DFT results

Sn₄Ni₃Au [No. 10]
functional: PET-OMat-S (machine-learned potential)
volume: 18.9 Å³ per atom

PtZr₃S₄Te₄ [No. 6], neutral S vacancy defect (site 3 of 4), 24-atom cell, μi = μi(pure element)
functional: PET-OMat-S (machine-learned potential)
remark: doubtful: it includes the strain energy of another functional's geometry
formation energy E_f: 3.43 eV

Sn3SiGe4 [P3m1], Sb substituting for Ge (site 4 of 4), 25% Sb
functional: DFT (PBE)
density of electronic states g(E) within roughly 0.4 eV on either side of the Fermi level: 0.297 states/eV per atom

AgInCl4 [P-1]
functional: HSE06@PBE
theoretical band gap: 3.28 eV

WAl5 [P6322], neutral Al vacancy (site 2 of 3), 36-atom cell
functional: DFT (PBEsol)
mean outward NN displacement Δr around the defect: -0.043 Å
maximum host-atom displacement Δr_max: 0.133 Å

ReAg2Cl6 [R-3], sheet, 1 layer
functional: DFT-LDA
maximum local spin moment: 2.052 μ_B

L12 AlFe3 [Pm-3m]
functional: r2SCAN+rVV10
remark: doubtful: it includes the strain energy of another functional's geometry
E_f: -0.18 eV atom⁻¹
measured: AlFe3 (Fm-3m): formation enthalpy = -78 kJ/mol (assessed experimental data)

PbNbS₂ [No. 194], Te replacing S, 1 out of 16
functional: DFT (PBE)
density of electronic states g(E) within roughly 0.4 eV on either side of the Fermi level: 0.342 states/eV per atom

bcc Ta, neutral Ta self-interstitial, 32-atom cell, μi = μi(pure element)
functional: r2SCAN meta-GGA
formation energy E_f: 6.85 eV

SnSi2CGe2 [P3m1], (11-20) surface, 3.8 Å film
functional: DFT-LDA
E_surf: 1.03 J m⁻²

InSc₃N₄ [No. 65], Ge replacing N (next to 2 In and 4 Sc), 1 out of 16
functional: DFT-LDA
substitution energy E_sub: 6.57 eV

Mg₂BrCl₃ [No. 12], isolated sheet, layer number N = 1
functional: PBE+D3(BJ)
⟨dNN⟩: 2.537 Å
thickness between the outermost atoms: 3.198 Å
lattice parameter a: 7.343 Å

IrTe2 [P-3m1], Bi substituting for Ir, 1 in 9
functional: r2SCAN+rVV10
density of electronic states g(E) within roughly 0.4 eV on either side of the Fermi level: 0.425 states/eV per atom

(110) alpha-WB surface, film 4.4 angstroms in thickness
functional: DFT (PBE)
E_surf: 2.39 J m⁻²

PbSnSi₂Ge₄ [No. 42]
functional: DFT (PBEsol)
density of electronic states g(E) within roughly 0.4 eV on either side of the Fermi level: 0.080 states/eV per atom
energy relative to the composition-weighted average of SnSiGe₂ and PbSiGe₂ in their Pmm2 forms: 0.986 meV atom⁻¹

Ta₂CN [No. 156], O replacing N, -3% equibiaxial strain parallel to (0001), O doping level 11.1%
functional: DFT (PBE)
lattice parameter a: 3.166 Å
cell parameter along the c axis: 6.085 Å
average distance from the impurity site to the 4 nearest atoms: 2.144 Å
relative change in volume per atom: 0.247 %